DFT results

DFT-PBEsol predicts that Ba2Sc2Ag2Te5Se (space group Amm2) (remark: doubtful) has a mean electronic dielectric constant ε_∞ of 11.25 and a directionally averaged long-wavelength refractive index of 3.354.
DFT-PBEsol predicts that ordered Mg₀.₄Cd₀.₆S (space group R-3m) ((10-10) biaxial strain, ε = -2%) (remark: doubtful) has a mean electronic dielectric constant ε_∞ of 7.548 and a directionally averaged long-wavelength refractive index of 2.747.
AK13 predicts that NaCaLuH₆ (space group P-6) ((0001) biaxial strain, ε = -1.5%) has a mean electronic dielectric constant ε_∞ of 3.400, a directionally averaged long-wavelength refractive index of 1.844 and an extraordinary minus ordinary refractive index of 0.071.
PBEsol+D3(BJ) gives MgAl2O4 spinel (space group Fd-3m) a mean electronic dielectric constant ε_∞ of 3.076, a directionally averaged long-wavelength refractive index of 1.754 and an extraordinary minus ordinary refractive index of 0.000. In the lab, MgAl2O4 (Fd-3m) shows an electronic permittivity of 2.96 (square of refractive index) and a refractive index of 1.717 (spinel, at 589 nm, natural).
DFT-PBEsol predicts that K₂H₂I₃Br (space group P3m1) has a mean electronic dielectric constant ε_∞ of 2.717, a directionally averaged long-wavelength refractive index of 1.648 and an extraordinary minus ordinary refractive index of 0.356.
DFT-r2SCAN predicts that magnesium nitride (space group R-3c) has a mean electronic dielectric constant ε_∞ of 5.402 and a directionally averaged long-wavelength refractive index of 2.324. In experiments on Mg3N2 (Ia-3), the refractive index is 2.3 (film, at 886 nm, spectroscopic ellipsometry).
DFT-r2SCAN predicts that CdZnSeTe (space group I212121) (remark: doubtful) has a mean electronic dielectric constant ε_∞ of 7.228, an isotropic average of the lattice thermal conductivity tensor at 300 K of 4.512 W/m·K, a κ_l,avg (300 K, no isotope scattering) of 4.586 W/m·K and a directionally averaged long-wavelength refractive index of 2.689.
r2SCAN+D3(BJ) predicts that carbon dioxide (space group C2) ((001) biaxial strain, ε = -2%) has a mean electronic dielectric constant ε_∞ of 2.702 and a directionally averaged long-wavelength refractive index of 1.644. In experiments on unstrained CO2 (cubic), the refractive index is 1.4 (at 589 nm, solid CO2).
DFT-PBEsol predicts that ordered Ge₀.₂₅Si₀.₇₅C (space group P-4m2) (-3% [001] uniaxial strain) (remark: doubtful) has a mean electronic dielectric constant ε_∞ of 7.325 and a directionally averaged long-wavelength refractive index of 2.706.
r2SCAN+D3(BJ)-ATM predicts that MgCd3TeS2Se (space group Pm) has a mean electronic dielectric constant ε_∞ of 5.609 and a directionally averaged long-wavelength refractive index of 2.368.
SOGGA predicts that Rb₂SCl₄IBr (space group I4mm) has a mean electronic dielectric constant ε_∞ of 4.449 and a directionally averaged long-wavelength refractive index of 2.109.
DFT-PBEsol gives monoclinic aluminium niobate a mean electronic dielectric constant ε_∞ of 4.192 and a directionally averaged long-wavelength refractive index of 2.047.